First-principles data

* monoclinic Na₂Cd₃O₄ (Cm): HSE06 computed band gap Eg 1.58 eV
* monoclinic CaVO₂F₃ (Cc): at 0 K, r2SCAN largest clamped electro-optic coefficient 10.92 pm/V, highest clamped EO figure of merit n³r 60.8 pm/V, constant-strain n³r normalised by the permittivity along the field for the most favourable direction 8.31 pm/V
* monoclinic MgHF (C2/m): HSE06 (remark: without LO-TO splitting) ω_max(Γ) 1247 cm-1
* orthorhombic RbNa₂Nb₃O₉ (Amm2): r2SCAN+rVV10 Brillouin figure (n⁷p²/ρv)_max 1314.2 10⁻⁹ m² s/kg, pressure coefficient of the mean refractive index 9.44 10⁻³ per GPa, maximum acousto-optic figure of merit M2 for longitudinal waves 23.76 10⁻¹⁵ s³/kg
* Mg3Sb (Pm-3m): r2SCAN ρ(300 K) for 8 nm × 8 nm wire from r2SCAN 22.9 μΩ-cm
* half-Heusler ZrCoBi: r2SCAN+rVV10 magnetic moment 0.00 μ_B/atom
* rhombohedral RbTaB₆O₁₂ (R3̄c): r2SCAN mass density 3.67 g/cm^3, ΔE vs. competing phases 24 meV/atom, E_coh per atom 6.67 eV atom⁻¹
* NiGeSe (Pmn21): r2SCAN+rVV10 magnetic moment 0.00 μ_B/atom
* orthorhombic ScSCl (Pmmn): an independent-particle absorption spectrum (r2SCAN, shifted to HSE06's gap) optical birefringence at 589 nm 0.317, real part of the complex refractive index at 589 nm 2.31, computed energy of the absorption threshold above the fundamental gap 0.30 eV
* B20 cobalt monosilicide: r2SCAN mass density 6.86 g/cm^3, ΔE vs. competing phases -105 meV/atom, E_coh per atom 5.18 eV atom⁻¹, Fermi-level density of states 0.14 per eV per atom [measured: density 6.506 g/cm³ (FeSi type)]
* Sc2NbMoC4 (R-3m): PBEsol ω_log 23.5 meV, defect-free London length λL 86 nm, ξ0 (clean limit) 25 nm, relative spread of the superconducting gap Δk across the Fermi surface 53 %, λ⟨ω²⟩ 1283 meV²
* YZnAsO (R-3m): r2SCAN E_f -2.03 eV atom⁻¹
* tetragonal Hg₂BeSnS₄ (I4̄2m): r2SCAN ε∞ 8.39, lowest optic-mode frequency ω_opt,min 23 cm-1, maximum zone-center phonon frequency with LO-TO splitting 512 cm-1, maximum refractive index n over all polarization directions 3.00, ⟨Z*⟩(Sn) 3.04 e
* rhombohedral Pb₂In₂Te₃ (R3̄m): r2SCAN+rVV10 magnetic moment 0.00 μ_B/atom
* MgNiIn2 (Cmcm): r2SCAN E_f -0.18 eV atom⁻¹
* triclinic NaPdPCl₆ (P1), temperature: 300: self-consistent phonons (a learned potential corrected by r2SCAN+rVV10, on DFT's structure as the potential relaxed it when warm) lowest static mode wavenumber in the superlattice at 300 K from SCPH using an r2SCAN-corrected machine-learned force field 11 cm-1, SCPH static frequency of the lowest cell-doubling phonon at 300 K with an r2SCAN-corrected MLIP 11 cm-1, static frequency of the lowest-lying zone-centre optic mode at 300 K by SCPH with an interatomic potential corrected to the r2SCAN level 46 cm-1, static frequency of the softest zone-centre optic mode, when that mode is polar, from SCPH at 300 K using an r²SCAN-corrected interatomic potential 46 cm-1, degree of anharmonicity at 300 K with zero-point vibrations included (SCPH, ML potential corrected to r2SCAN) 0.26, volume at 300 K from SCPH with an r2SCAN-corrected machine-learned potential 26.51 Å^3/atom
* orthorhombic SrGa₂Sn₄ (Amm2), element: Sr: PET-MAD, harmonic (on a structure that the potential relaxed and DFT didn't) lowest zone-center optical phonon frequency (MLIP, imaginary shown as negative) 37 cm-1, ML-potential frequency of the top Gamma-point phonon excluding the LO shift 207 cm-1, lowest phonon frequency at cell-doubling wavevectors from a machine-learning potential (negative if imaginary) 30 cm-1, frequency of the most unstable phonon mode with a machine-learned interatomic potential (negative, or 0 if all modes are stable) 0 cm-1, phonon ω_max (MLIP) 210 cm-1, MLIP-predicted mean phonon wavenumber 119 cm-1
* Cd4AsSe2Cl (Pmn21): r2SCAN magnetic moment 0.00 μ_B/atom
* Ti3HgO (Pm-3m): r2SCAN maximum magnetic moment on an individual atom 0.63 μB, absolute spin polarisation at the Fermi level 0.0 %
* LiAlSiS4 (P222): r2SCANh computed minimum direct band gap 4.16 eV, mass density 2.20 g/cm^3
* tetragonal MgBeGeSe₄ (I4̄): HSE06 computed minimum direct band gap 2.82 eV
* tetragonal calcium diazenide (I4/mmm): r2SCAN+rVV10, from the Fermi surface directionally averaged Drude plasma energy 5.62 eV
* monoclinic sodium carbonate (C2/c): r2SCAN volume per atom 14.1 Å^3/atom [measured: Na2CO3 (C2/m): volume 11.52 Å³/atom (diffraction)]
* tetragonal YCo₂Ge₂ (I4/mmm): r2SCAN current spin polarization (I_maj − I_min)/(I_maj + I_min) 0.0 %, minimum plasma frequency over all directions 3.19 eV, largest principal value of the plasma frequency tensor 5.06 eV, bulk resistivity times mean free path, ρ0λ 15.4 10⁻¹⁶ Ω m², resistivity–mean free path product along the most favorable axis 10.3 10⁻¹⁶ Ω m², resistivity–mean free path product along the least favorable axis 20.5 10⁻¹⁶ Ω m²